First-principles data

LDA gives cadmium substituting for indium (site 3 of 3) in Ba2Mg3In4Al in P-4m2 (on 1 of 16 sublattice sites) a near-Fermi-level density of states (DOS, window half-width ≈ 0.4 eV) of 0.461 states/eV per atom.
rev-vdW-DF2 gives cobalt substituting for nickel in Sr2NiSi3 in Pmm2 (on 1 of 4 sublattice sites) a near-Fermi-level density of states (DOS, window half-width ≈ 0.4 eV) of 0.459 states/eV per atom.
HSE06 gives neutral arsenic on the indium site (site 3 of 4) in In8P7As in Pmmm (simulation box of 32 atoms) a near-Fermi-level density of states (DOS, window half-width ≈ 0.4 eV) of 0.352 states/eV per atom.
PBEsol predicts that Na substituting for Zr in ZrTe in P-6m2 (6.25% Na) has a near-Fermi-level density of states (DOS, window half-width ≈ 0.4 eV) of 0.457 states/eV per atom.
SG4 gives Au9AgIn2 in P4/mmm a near-Fermi-level density of states (DOS, window half-width ≈ 0.4 eV) of 0.323 states/eV per atom.
Measurements on FeB (Pnma) find an ordered moment of 1.1 μB (for Fe, 4 K, magnetisation). r2SCAN predicts that FeB in I41/amd has a near-Fermi-level density of states (DOS, window half-width ≈ 0.4 eV) of 0.546 states/eV per atom, a DOS spin polarization near EF of -40.80 % and a largest local magnetic moment (spin contribution) of 1.671 μ_B.
r2SCAN gives ZrTiCSe in P-6m2 a near-Fermi-level density of states (DOS, window half-width ≈ 0.4 eV) of 0.283 states/eV per atom.
MVS predicts that zirconium substituting for tungsten in W2B in I4/mcm (on 1 of 16 sublattice sites) has a near-Fermi-level density of states (DOS, window half-width ≈ 0.4 eV) of 0.446 states/eV per atom.
MS1 predicts that ScHf5N5 in P-1 has a near-Fermi-level density of states (DOS, window half-width ≈ 0.4 eV) of 0.310 states/eV per atom.
PBEsol gives Mg2HfZrRh2Ga2 in P-4m2 a near-Fermi-level density of states (DOS, window half-width ≈ 0.4 eV) of 0.439 states/eV per atom and an excess enthalpy over a mechanical mixture of F-43m MgHfRhGa and F-43m MgZrRhGa of -0.581 meV per atom.
optB88-vdW predicts that Pt3Cu4 in R3 has a near-Fermi-level density of states (DOS, window half-width ≈ 0.4 eV) of 0.657 states/eV per atom.
HSE06 predicts that Y2Ru3RhSi4 in P-4m2 has a near-Fermi-level density of states (DOS, window half-width ≈ 0.4 eV) of 0.330 states/eV per atom.